[GGA-PBEsol] Mo2STe3, atomically thin sheet, in-plane ε_xx = ε_yy = +1.2% (remark: doubtful): ionization energy = 4.78 eV
[GLLB-SC] cubic BSb: electron effective mass m* = 0.34 m₀
[HSE] BiSbSe3, atomically thin sheet, in-plane ε_xx = ε_yy = +1.2% (remark: doubtful): ionization energy = 6.25 eV
[GGA-PBEsol] wurtzite GaN, uniaxial [1-100] strain of +1%: mean atomic volume = 11.4 Å³ per atom; vs experimental value: unstrained GaN (P63mc): volume = 11.52 Å³/atom (diffraction)
[LDA] chalcopyrite MgSiN2 [I-42d]: mean atomic volume = 10.4 Å³ per atom
[GGA-PBEsol] Al4As2PSb [#6], uniaxial [001] strain of -0.75%: maximum first-shell As–neighbour separation r_max = 2.499 Å
[PET-OMat-S (machine-learned potential)] ZrRuSi2 [Pmn21]: ΔE_f = -0.69 eV per atom
[LAK] BaSrTi2O6 [P4/mmm], P4/mmm order with 33% unlike pairs (remark: doubtful: it includes the strain energy of another functional's geometry): total energy with respect to the Fm-3m-ordered phase = -8.293 meV/atom
[B3LYP] BePb4SSe4 [I4mm]: calculated band-gap energy = 1.30 eV
[GGA-PBE] CGeSi2 [#160]: unit cell dimension a = 3.458 Å, cell length c = 17.86 Å, ρ_calc = 3.793 g/cm3, mean distance to the closest neighbouring atom = 2.045 Å, d_min(C–first shell) = 1.915 Å, maximum first-shell C–neighbour separation r_max = 2.068 Å
[GGA-PBEsol] Pb3S2Se [#157]: mean atomic volume = 32.6 Å³ per atom
[rev-vdW-DF2] Al4C2Ge [#160]: mean atomic volume = 14.5 Å³ per atom
[PBE+D3(BJ)] Li2AgHF2 [P-3m1], -0.75% biaxial strain in the (0001) plane: E(ε) − E(0) = 0.433 meV/atom, mean in-plane stress σ_∥ (positive = tensile) = -0.926 GPa
[GGA-PBEsol] β-Si3N4 [P63/m], +2% biaxial strain in the (10-10) plane, other dimensions held: electron effective mass m* = 0.50 m₀; vs experimental value: Si3N4 (amorphous): electron mass = 0.5 m_e (film, approximate value)
[GGA-PBEsol] HfO8SiTi2 [#47]: mean atomic volume = 10.3 Å³ per atom
[GGA-PBEsol] GeSi2Sn [#156]: lowest ω_opt(Γ) (< 0 if imaginary) = 57.44 cm⁻¹
[PET-OMat-S (machine-learned potential)] CsLiCaF4 [P4/mmm]: mean atomic volume = 21.3 Å³ per atom
[GFN1-xTB (tight binding)] Mo2NbSe8W [#44], under biaxial strain of -0.75% in the (010) plane: electronic density of states near the Fermi level (within about 0.4 eV) = 0.326 states/eV per atom
[GGA-PBEsol] PdPtRu2Si4 [#6], cell parameters taken from PtPdNi2Si4: electronic density of states near the Fermi level (within about 0.2 eV) = 0.604 states/eV per atom
[GGA-PBEsol] Ba2FeMnO6 [#123]: total magnetic moment per atom = 0.67 μB/atom
[HSE] anatase (O2Ti), under biaxial strain of +1.5% in the (100) plane: calculated E_g^dir = 3.962 eV; vs experimental value: unstrained O2Ti (anatase, I41/amd): smallest direct gap = 3.5 eV
[PW91] Se4SnZr, atomically thin sheet, in-plane ε_xx = ε_yy = -2.4%: calculated band-gap energy = 0.00 eV
[HSE06@PBE] InGaAl2O6 [Cm], -3% uniaxial strain along [100]: calculated E_g^dir = 3.924 eV
[GGA-PBE] In3NaP4Sr [#215] (remark: doubtful: the gap is so narrow that the bands may be inverted): electron effective mass m* = 0.04 m₀